Formula & Symmetry & System & Theory & Remark & Result & observed \\
\hline
MgZn4S3Se2 & R3m & - & PBEsol & - & a-axis lattice constant 3.904 Å; c 48.07 Å; mass density 4.239 g/cm³; mean nearest-neighbour distance 2.355 Å & - \\
BaSrHf2O6 & Fm-3m & ε_biax = +1.5% in the (001) plane & HSE06@PBE & - & theoretical min. direct gap 5.324 eV & - \\
cubic perovskite BaTiO3 & - & uniaxially strained by +0.5% along [110] & PW91+U & - & volume per atom 13.3 Å^3/atom & unstrained BaTiO3 (Pm-3m): volume 13.61 Å³/atom (diffraction) \\
Y2NiO4 & I4/mmm & - & PBEsol & - & density of states N(E) averaged over approximately EF ± 0.2 eV 0.346 states/eV per atom; spin polarization P close to the Fermi level -54.30 %; largest atomic spin magnetic moment 0.554 μB & - \\
14H-SiC & - & at 7.5 gigapascals & PBEsol & - & ΔV/V0 -3.123 % & - \\
SnSe & - & 2D sheet & PBE & - & ionization energy 4.48 eV & - \\
Al2AsSb & R3m & - & LDA & - & wavenumber of the lowest-lying optical phonon at the Brillouin zone centre (negative if imaginary) 56.67 cm^-1 & - \\
TaCu & P4/mmm & - & PET-OMat-S (machine-learned potential) & - & wavenumber of the lowest-lying optical phonon at the Brillouin zone centre (negative if imaginary) 159.7 cm^-1 & - \\
TaNbRu6 & P4/mmm & - & PET-MAD-S 1.6 (machine-learned potential) & - & bulk elastic modulus 241 GPa & - \\
wurtzite AlN & P63mc & +0.8% uniaxial strain along [0001] & HSE06 & - & theoretical band gap 5.36 eV & unstrained AlN (2H, P63mc): band gap 6.2 eV (direct) \\
PdNb2S3Se3 & Cm & uniaxially strained by -0.8% along [010] & PBE+D3(BJ) & - & theoretical band gap 0.00 eV & - \\
GeSi2N4 & P2_1/m & - & RPBE & doubtful: it includes the strain energy of another functional's geometry & E_form -0.57 eV atom⁻¹ & - \\
M'-DyTaO4 & - & ε_biax = +1% in the (010) plane & PBEsol & - & a-axis lattice constant 5.171 Å; unit-cell parameter b 5.382 Å; c 5.355 Å; mass density 9.148 g/cm³; mean nearest-neighbour distance 1.989 Å; shortest Dy–neighbor distance in the first coordination shell 2.307 Å & DyTaO4 (P2/c): a = 5.14 Å (on the paper's own axes) \\
ScAlSi2O7 & C2 & - & mBJ & - & theoretical min. direct gap 6.122 eV & - \\
Hf4Si3Ge & P2/m & - & PBEsol & doubtful: it includes the strain energy of another functional's geometry & E_form -0.52 eV atom⁻¹ & - \\
sinoite (Si2N2O) & - & at 5 gigapascals & PBEsol & doubtful & hole effective mass mh* harmonically averaged over directions 3.485 m0 & - \\